When Na₃Sc₂AlSb₃H₃ (#146) is calculated with PET-MAD-S 1.6+D3(BJ) (machine-learned potential) (remark: without LO-TO splitting), the top optical phonon is 1566 cm-1.

When Mg₃SnTe₄ (#121) is calculated with r2SCAN (remark: without LO-TO splitting), the top optical phonon is 254 cm-1.

When HfFeGa₅ (#123) (-2.4% [100] uniaxial strain) is calculated with r2SCAN (remark: without LO-TO splitting), the top optical phonon is 324 cm-1.

When ordered Mg₀.₆Zn₀.₄Se (#119) (+3% [110] uniaxial strain) is calculated with r2SCAN (remark: without LO-TO splitting), the top optical phonon is 339 cm-1.

When Mo₃SSe₄Te (#8) (biaxially strained by -1.2% in the (100) plane) is calculated with r²SCAN+D3(BJ) (remark: without LO-TO splitting), the top optical phonon is 403 cm-1.

When orthorhombic potassium cyanide (#59) (shear strain of +6.75% between the [001] and [100] directions) is calculated with r²SCAN+D3(BJ) (remark: without LO-TO splitting), the top optical phonon is 2143 cm-1.

We ran r2SCAN on Cd₃In₂GaP₃Se₃ (#8) (under 3 GPa) (remark: without LO-TO splitting) and found that its top optical phonon is 370 cm-1.

We ran rVV10 on laitakarite (Bi₄Se₂S) (remark: without LO-TO splitting) and found that its top optical phonon is 198 cm-1.

We ran PBEsol on SiC (Imm2) (at 5 GPa) (remark: without LO-TO splitting) and found that its top optical phonon is 946 cm-1. As measured, SiC (3C (zinc blende), F-43m) at ambient pressure has a highest zone-centre phonon of 797.5 cm⁻¹ (292 K, FTIR reflectance).

We ran LDA on SrOBr (#12) (remark: without LO-TO splitting) and found that its top optical phonon is 891 cm-1.

When RuAl2 (Fddd) (-1% biaxial strain in the (001) plane) is calculated with PET-MAD-S 1.6 (machine-learned potential) (remark: without LO-TO splitting), the top optical phonon is 470 cm-1.

When CeCoGe₃ (#107) (-0.5% [100] uniaxial strain) is calculated with PET-OMat-S (machine-learned potential) (remark: without LO-TO splitting), the top optical phonon is 297 cm-1.

We ran r2SCAN on AgLi4NBr2 (R-3m) (on the lattice of NaLi4NBr2) (remark: without LO-TO splitting) and found that its top optical phonon is 664 cm-1.

We ran r2SCAN on RbYIn₂I₆ (#146) (remark: without LO-TO splitting) and found that its top optical phonon is 151 cm-1.

When PbSnZn₂Te₄ (#82) is calculated with r2SCAN (remark: without LO-TO splitting), the top optical phonon is 166 cm-1.

When Ca₂Co₃Cu (#166) is calculated with PBEsol (remark: without LO-TO splitting), the top optical phonon is 242 cm-1.

When LaPdPb₂Si (#107) is calculated with PBEsol (remark: without LO-TO splitting), the top optical phonon is 367 cm-1.

We ran PBEsol on Mg₂ZrAu₄Ge (#123) (remark: without LO-TO splitting) and found that its top optical phonon is 269 cm-1.

We ran SevenNet-0 (machine-learned potential) on CaAu₂P₄ (#139) (remark: doubtful: it relaxed to a cell whose proportions differ from the given one's by over 8%; without LO-TO splitting) and found that its top optical phonon is 382 cm-1.

When HfPdAgSn (#216) is calculated with r2SCAN (remark: without LO-TO splitting), the top optical phonon is 135 cm-1.

When Ca3GaO (Pm-3m) (+0.8% biaxial strain in the (001) plane) is calculated with MACE-MPA-0 (machine-learned potential) (remark: without LO-TO splitting), the top optical phonon is 279 cm-1.

When ordered Sn₀.₁₂₅Si₀.₈₇₅ (#121) is calculated with PBEsol (remark: without LO-TO splitting), the top optical phonon is 499 cm-1.

We ran PET-OMat-S (machine-learned potential) on HfTi₂Zn₃ (#164) (remark: without LO-TO splitting) and found that its top optical phonon is 259 cm-1.

When aluminium antimonide (#194) (biaxially strained by -1% in the (0001) plane) is calculated with MACE-MPA-0 (machine-learned potential) (remark: without LO-TO splitting), the top optical phonon is 222 cm-1. Experimentally, unstrained AlSb (F-43m) has a highest zone-centre phonon of 319 cm⁻¹ (infrared reststrahlen reflectivity).

When BaSrCaAs2 (Cmc21) is calculated with PBEsol (remark: without LO-TO splitting), the top optical phonon is 241 cm-1.

We ran HSE06 on Rh2CuGe (Fm-3m) (remark: without LO-TO splitting) and found that its top optical phonon is 236 cm-1.

We ran AM05 on ordered Mg₀.₂₅Zn₀.₇₅Se (#160) (remark: without LO-TO splitting) and found that its top optical phonon is 321 cm-1.

When Sr₂Cr₃As₂O₂ (#119) ((001) in-plane biaxial strain of -3%, no out-of-plane cell relaxation) is calculated with PBEsol (remark: without LO-TO splitting), the top optical phonon is 611 cm-1.

We ran PBEsol on B₂PAs (#115) (biaxially strained by +1.5% in the (100) plane) (remark: without LO-TO splitting) and found that its top optical phonon is 746 cm-1.

When BaScSiF (#129) (biaxially strained by -1.5% in the (100) plane) is calculated with r2SCAN (remark: without LO-TO splitting), the top optical phonon is 322 cm-1.

When ordered Ge₀.₅Si₄.₅C (#25) (ε = +2.4% along [100], all other strain components zero) is calculated with r2SCAN (remark: without LO-TO splitting), the top optical phonon is 616 cm-1.

When Ag₂CaSnCl₆ (#146) is calculated with PET-MAD-S 1.6 (machine-learned potential) (remark: without LO-TO splitting), the top optical phonon is 233 cm-1.